Simulation summary

orthorhombic Ti₇W₅ (space group No. 65) was studied in EAM (force field), where its volume equals 16.8 A^3/atom.
Within PET-OMat-S (machine-learned potential), tetragonal Ag₄Mg₅Tl (space group No. 123) (biaxially strained by +3% in the (001) plane) is found to have a volume of 20.2 A^3/atom.
Within r2SCAN-L, tetragonal VCo (space group No. 129) is found to have a volume of 12.0 A^3/atom.
tetragonal Ni₅CdP (space group No. 123) was studied in DFT-LDA, where its volume equals 11.7 A^3/atom.
Within GGA-PBEsol, monoclinic RbAlI₄O₁₂ (space group No. 5) is found to have a volume of 16.1 A^3/atom.
Within SCAN, Sc2PBi (space group P63/mmc) is found to have a volume of 22.4 A^3/atom.
Within r²SCAN, tetragonal ordered ScAs₀.₅Sb₀.₅ (space group No. 123) is found to have a volume of 23.1 A^3/atom.
Within r2SCAN+rVV10, triclinic C₃S₈ (space group No. 2) (pressure: 3 GPa) is found to have a volume of 17.8 A^3/atom. In the lab, C3S8 (P-1) at ambient pressure shows a volume of 20.98 Å³/atom (diffraction).